DFT results

## BeCdO2 (beryllium cadmium oxide) (I-42d)
r2SCAN+D3(BJ)-ATM results
remark: without LO-TO splitting
top zone-centre optical mode: 710 cm⁻¹

## Ag2InGaF6 (silver indium gallium fluoride) (C2/m)
HSE results
calculated E_gap: 2.23 eV

## GeSi4C5 (I-4m2)
GFN1-xTB (tight binding) results
remark: without LO-TO splitting
top zone-centre optical mode: 754 cm⁻¹

## intermetallic CuPt (R-3m)
r²SCAN results
theoretical density: 15.75 g/cm3
mean nearest-neighbour distance: 2.563 Å
a-axis lattice constant: 2.699 Å
c lattice constant: 25.93 Å
mean bond length between the Cu site and its 12 nearest neighbours: 2.631 Å
observed: CuPt (hongshiite, R-3m): density = 15.75 g/cm³

## Hf4FeNi (P4/mmm)
DFT-LDA results
near-Fermi-level density of states (DOS, window half-width ≈ 0.2 eV): 1.111 states/eV per atom

## Sr2FeH6 (Fm-3m)
GGA-PBEsol results
heat of formation: -0.58 eV atom⁻¹

## Bi2Sc2AlN5 (R3m)
PET-OMat-S (machine-learned potential) results
volume per atom: 13.0 A^3/atom

## ZnIn2Se4 (zinc indium selenide) (P-42m), -2% biaxial strain in the (001) plane
r²SCAN results
volume per atom: 26.9 A^3/atom
observed: unstrained ZnIn2Se4 (I-4): volume = 26.60 Å³/atom (diffraction)

## CrAlF6 (chromium aluminum fluoride) (R-3)
PBEsol+DMFT results
long-time d-shell moment in the paramagnet (maximum over sites): 2.944 Bohr magnetons
largest equal-time local magnetic moment of any d shell: 3.024 Bohr magnetons

## PbC2N2S2 (C2/c)
WC results
remark: doubtful: it includes the strain energy of another functional's geometry
heat of formation: 0.14 eV atom⁻¹
observed: formation enthalpy = 115.06 kJ/mol

## Ga4AsSb3 (I-42m)
HSE results
calculated E_gap: 0.65 eV
observed: GaAs0.25Sb0.75 (alloy, F-43m): band gap = 0.68 eV (polycrystal, 300 K, optical)

## LiNbTe2 (lithium niobium telluride) (P63/mmc)
RPA@r2SCAN results
heat of formation: -0.80 eV atom⁻¹

## β-carborundum
r²SCAN results
calculated E_gap: 1.71 eV
observed: band gap = 2.3 eV (β, sphalerite, 298 K)

## Nb6Ga2C (P4/mmm)
r²SCAN results
remark: without LO-TO splitting
top zone-centre optical mode: 693 cm⁻¹

## Mg2BeZnSe4 (magnesium beryllium zinc selenide) (I-42m)
mBEEF results
effective mass of electrons: 0.23 m_0

## intermetallic IrPtCuAl (Pmmm)
r²SCAN results
lowest zone-centre optic mode frequency (negative when imaginary): 78.68 cm⁻¹